Computed values

Pd₂Pt (No. 139) by rev-vdW-DF2 -> density of states within about 0.2 eV of the Fermi level 2.082 states/eV per atom
FeNiGe2 (Pmc21), -0.75% biaxial strain in the (001) plane by PBEsol -> density of states within about 0.2 eV of the Fermi level 0.760 states/eV per atom, spin polarisation near the Fermi level -55.71 %, largest spin moment on one atom 1.386 μB
AlAs₄Ga₃ (No. 9) by PBEsol -> density 4.835 g/cm³, mean distance to the nearest neighbour 2.459 Å, lattice constant a 8.020 Å, lattice constant b 13.89 Å, lattice constant c 7.728 Å, β of the conventional cell 121.3 °
tetragonal HfO₂, biaxially strained by -2% in the (110) plane by PBEsol -> mean in-plane stress, positive in tension -10.38 GPa
As₄Mg₃Y₂ (No. 215) by PBEsol -> hole mass (harmonic mean over directions) 0.472 m_e
Ba₃MoNi₂O₉ (No. 194) by r²SCAN -> computed gap between filled and empty bands at the mesh's k-points, which can be wider than the band gap (0 if under 0.1 eV) 0.00 eV
Al₂LaLuO₆ (No. 155) by HSE06 -> computed smallest direct gap 6.654 eV
gamma-AlH₃, -1% [100] uniaxial strain by PBEsol -> longest distance from H to its first shell of neighbours 1.769 Å, mean transverse strain 0.247 %
AlCo₂Ga (No. 123), +1.6% (100) biaxial strain, out-of-plane dimension fixed by WC -> density of states within about 0.2 eV of the Fermi level 0.567 states/eV per atom, mean Fermi velocity 2.473 10⁵ m/s
BaO₆SnSrZr (No. 216), biaxially strained by -0.8% in the (001) plane by PBEsol -> energy relative to the unstrained cell 2.091 meV/atom, mean in-plane stress, positive in tension -2.902 GPa
Heusler MnPd2Sb (Fm-3m) by MACE-MPA-0 (machine-learned potential) -> volume 17.0 Å³/atom; vs expt.: volume = 16.48 Å³/atom (diffraction)
CoNiPt (No. 156), +0.75% [11-20] uniaxial strain by SevenNet-l3i5 (machine-learned potential) -> energy relative to the unstrained cell 0.332 meV/atom, uniaxial stress, positive in tension 1.061 GPa
BaSrHfTiO6 (F-43m), -2.25% biaxial strain in the (001) plane by PBEsol -> lowest optical phonon at the zone centre (negative if imaginary) -129.7 cm⁻¹, mean electronic relative permittivity 5.365, long-wavelength refractive index (mean over directions) 2.316, birefringence (extraordinary less ordinary index) -0.027
Al₂CoNi (No. 123), biaxially strained by -1.2% in the (110) plane by SevenNet-0 (machine-learned potential) -> energy relative to the unstrained cell 1.312 meV/atom, mean in-plane stress, positive in tension -1.452 GPa
BiSb₃Se₂Te₄ (No. 8), +2.25% [010] uniaxial strain by PBE+D3(BJ) -> longest distance from Sb to its first shell of neighbours 3.129 Å, mean transverse strain -0.754 %
C₅Si₄Ti (No. 160), +2% (0001) biaxial strain, out-of-plane dimension fixed by PBEsol -> mean distance to the nearest neighbour 1.918 Å, shortest distance from C to its first shell of neighbours 1.892 Å, longest distance from C to its first shell of neighbours 2.067 Å